tetragonal Ti7Bi (I4/mmm), -3% isotropic strain within the (110) plane by LDA => D(E) averaged from about 0.2 eV below to about 0.2 eV above E_F 1.397 states/eV per atom
rhombohedral Fe6C3N2 (R-3m), P = 4 GPa by PBEsol+DMFT => largest paramagnetic-state d-shell local moment at long times 0.529 μ_B, max. instantaneous d moment 1.915 μ_B, quasiparticle mass renormalisation 1.583
trigonal Ru6PtNi2 (P-3m1), P = 3 GPa by HISS => D(E) averaged from about 0.2 eV below to about 0.2 eV above E_F 0.783 states/eV per atom
orthorhombic Ag3PS4 (silver tetrathiophosphate) (Pmn21) by PET-OMat-S+D3(BJ) (machine-learned potential) => atomic volume 20.6 Å³/atom [experiment: volume = 21.32 Å³/atom (diffraction)]
tetragonal RuPt6Ni (P4/mmm), fixed RuIr6Ni cell by HSE06 => D(E) averaged from about 0.2 eV below to about 0.2 eV above E_F 0.502 states/eV per atom, spin polarization near the Fermi level 11.64 %
NiPtBi3 (P21/m), at 6 GPa by HISS+SOC => calculated bandgap 0.00 eV
Sr2PbO2S2 (C2/m) by HSE12s => calculated bandgap 2.24 eV
Mg2PbHg2Te5 (R3m) by vdW-DF-C09 => electron effective mass 0.07 m_0
CuMoF6 (R-3) by PBEsol => lattice parameter along the a axis 5.074 Å, c-axis lattice parameter 14.05 Å, density 4.349 g/cc, mean nearest-neighbor separation 1.936 Å
orthorhombic GaAlO3 (Pnma) by HSE06+BSE => optical reflectance for 589 nm light 10.85 %, RI at 589 nm 1.983
monoclinic Mg2PdAu3Zn10 (Cm) by HSE06 (remark: doubtful: it includes the strain energy of another functional's geometry) => formation energy per atom -0.26 eV atom⁻¹
tetragonal NdCu2BiO2Se2 (P4mm) by MGGAC => highest spin magnetic moment among all atomic sites 2.862 μ_B
orthorhombic Al2IrCrO8 (Cmmm) by PBEsol => D(E) averaged from about 0.4 eV below to about 0.4 eV above E_F 0.445 states/eV per atom, spin polarization near the Fermi level 22.92 %, highest spin magnetic moment among all atomic sites 1.535 μ_B
cubic antiperovskite Ba3SnO, P = 6 GPa by r2SCAN => atomic volume 29.1 Å³/atom [experiment: Ba3SnO (Pm-3m) at ambient pressure: volume = 32.34 Å³/atom (diffraction)]
Zn2Cd3Hg3Se2Te6 (P1) by r2SCAN => formation energy per atom -0.44 eV atom⁻¹
monoclinic P2SeS2O2 (C2/c) by r2SCAN+D3(BJ) => average first-shell bond length around the P site 2.072 Å